r2SCAN predicts that the (101) surface of MgAu5Cu4 (P4/mmm) (12.4 Å film) has a work function φ of 4.46 eV.

r2SCAN gives tetragonal BaPd2Sb2 (No. 129) a density of states within about 0.2 eV of the Fermi energy of 0.509 states/eV per atom.

MVS predicts that rhombohedral BaPdZn2 (No. 160) has a density of states within about 0.4 eV of the Fermi energy of 0.541 states/eV per atom.

LDA predicts that Zn substituting for Ga in In2GaAlSb4 (P-4m2) (1 in 4) (remark: doubtful: it includes the strain energy of another functional's geometry) has a substitutional energy of 0.45 eV.

In the lab, Ta2O5 (phase not stated) shows a band gap of 4.0 eV (n-type). HSE06 gives a substitutional Si impurity at the O site (site 1 of 3) in orthorhombic Ta2O5 (tantalum pentoxide) (No. 59) (with 5% silicon) a calculated largest eigenvalue gap in the neighborhood of the Fermi level of 1.588 eV and a calculated occupied-unoccupied gap of 0.967 eV.

HSE06 predicts that P substituting for Ni in Ni2SiO4 (Fd-3m) (1 in 8) has a calculated largest eigenvalue gap in the neighborhood of the Fermi level of 2.631 eV, a calculated occupied-unoccupied gap of 2.631 eV, a total spin moment ms of the cell of 13 Bohr magnetons and a maximum spin magnetic moment on a single atom of 1.736 Bohr magnetons.

r²SCAN+D3(BJ) predicts that a (100) slab of orthorhombic AlBP2 (No. 31) (15.5 Å thin film) has a surface formation energy of 0.73 J/m^2.

In the lab, undoped BN (hexagonal, P63/mmc) shows a band gap of 6.4 eV (approximate). DSH predicts that a substitutional Ga impurity at the B site in hexagonal boron nitride (with 12.5% gallium) has a calculated largest eigenvalue gap in the neighborhood of the Fermi level of 4.839 eV and a calculated occupied-unoccupied gap of 4.839 eV.

LDA gives a (100) slab of monoclinic Mg2ZnN2 (No. 12) (18.5 Å thin film) (remark: doubtful: it includes the strain energy of another functional's geometry) a surface formation energy of 1.38 J/m^2.

PET-OMat-S (machine-learned potential) gives triclinic SnGe3RuP4 (No. 1) a Hill shear modulus of 59.04 GPa, a Hill Young's modulus EH of 145.1 GPa, a highest Gamma-point phonon wavenumber of the calculated cell of 379.8 1/cm, an energy of mixing ΔE_mix (reference states: Ge4RuP4 and Sn4RuP4, both in space group P1) of 31.99 meV atom⁻¹, a Hill-averaged Poisson ratio of 0.229 and a longitudinal wave velocity of the polycrystalline aggregate of 5.628 km/s.

vdW-DF3-opt2 predicts that a (001) slab of monoclinic SrP2 (No. 14) (5.9 Å thin film) (remark: doubtful: it includes the strain energy of another functional's geometry) has a surface formation energy of 0.68 J/m^2.

r²SCAN-L predicts that GaAlPSb (Pm) has a calculated largest eigenvalue gap in the neighborhood of the Fermi level of 0.226 eV and a calculated occupied-unoccupied gap of 0.226 eV.

BEEF-vdW gives a neutral Mo vacancy (next to 2 Mo and 6 Nb) in Nb5W2Mo5 (C2/m) (36-atom cell) a density of states within about 0.4 eV of the Fermi energy of 0.711 states/eV per atom.

HISS gives the (101) surface of Hg2SiTe4 (I-42m) (11.1 Å film) an electron affinity of 3.82 eV.

HSE12s predicts that trigonal Cd6S2Se3Te (No. 157) has a calculated smallest direct gap of 1.810 eV.

Measurements on bulk TaNO (P21/c) find a smallest direct gap of 2.67 eV (powder, optical). WC gives the (100) surface of β-TaNO (P21/c) (14.7 Å film) a calculated smallest direct gap of 1.641 eV.

PET-OMAD-S+D3(BJ) (machine-learned potential) gives rhombohedral Al5InPAs5 (No. 146) a bulk modulus B0 of 72 GPa.

PET-OMat-S (machine-learned potential) gives a substitutional Bi impurity at the Cd site in tetragonal CdIn2O4 (cadmium indate) (No. 141) (1-in-4 replacement) a substitutional energy of 0.79 eV.

WC gives monoclinic NbVW2O10 (No. 5) a total magnetic moment per atom of 0.14 μB/atom.

LDA gives tetragonal MnCo4Ga5 (No. 123) a density of states within about 0.2 eV of the Fermi energy of 0.508 states/eV per atom, a spin polarisation near the Fermi level of -1.83 % and a maximum spin magnetic moment on a single atom of 2.326 Bohr magnetons.

r2SCAN gives tetragonal TiV27Co4 (No. 139) a unit-cell parameter a of 8.338 Å and a c-axis length of 11.77 Å.

r²SCAN+D3(BJ) predicts that a neutral Ti vacancy in a sheet of GeTiTe3 (supercell size: 30 atoms) has a work function φ of 5.08 eV.

PBEsol gives a substitutional Bi impurity at the Se site (next to 3 Cu and 1 Mn) in tetragonal Cu6MnWSe8 (No. 115) (1-in-16 replacement) a total spin moment ms of the cell of 5 Bohr magnetons and a maximum spin magnetic moment on a single atom of 2.853 Bohr magnetons.

r2SCAN gives LaAu2ZnGa (F222) a Debye temperature from elastic constants of 146.8 K.